{"compound": "rhombohedral Zr4NbN5", "space_group": "R-3m", "method": "PET-OMat-S (machine-learned potential)", "volume [Å³ per atom]": 12}
{"compound": "orthorhombic CaLaGaSi", "space_group": "Amm2", "method": "DFT-r2SCAN", "energy of formation [eV per atom]": -0.7}
{"compound": "Si3Ge6C", "space_group": "R3m", "system": "-1% uniaxial strain along [0001]", "method": "DFT-PBEsol", "density of states within about 0.2 eV of the Fermi level [states/eV per atom]": 0.072, "energy relative to the unstrained cell [meV/atom]": 1.143, "uniaxial stress, positive in tension [GPa]": -1.801}
{"compound": "Y4AsP2Sb", "space_group": "Imma", "system": "Imma order with 62% unlike pairs", "method": "MACE-MPA-0 (machine-learned potential)", "shear modulus (Hill average) [GPa]": 51.28, "Young's modulus (Hill average) [GPa]": 125.5, "highest zone-centre vibration of the computed cell [cm⁻¹]": 260.3, "energy relative to the Cmmm order [meV/atom]": 21.16, "Poisson's ratio (Hill average)": 0.224, "longitudinal speed of sound in a polycrystal [km/s]": 5.339}
{"compound": "orthorhombic Zr4In2AlGa", "space_group": "Cmmm", "system": "-1% biaxial strain in the (001) plane", "method": "DFT-r2SCAN", "lattice constant a [Å]": 6.108, "lattice constant b [Å]": 8.518, "lattice constant c [Å]": 12.44, "density [g/cm³]": 7.093, "mean distance to the nearest neighbour [Å]": 3.037, "shortest distance from Zr to its first shell of neighbours [Å]": 3.027}
{"compound": "cubic Mn2CoMg", "space_group": "F-43m", "method": "PBEsol+SOC", "remark": "not the ground state", "net moment [μB per atom]": 1.9}
{"compound": "trigonal MgZn2O3", "space_group": "P3m1", "method": "HSE06@PBE", "calculated band gap [eV]": 3.1, "measured": "MgZn2O3 (alloy, P63mc): band gap 3.99 eV (film, optical transmission)"}
{"compound": "tetragonal KLiZnTe2", "space_group": "I-4m2", "method": "DFT-HSE06", "calculated band gap [eV]": 2.5}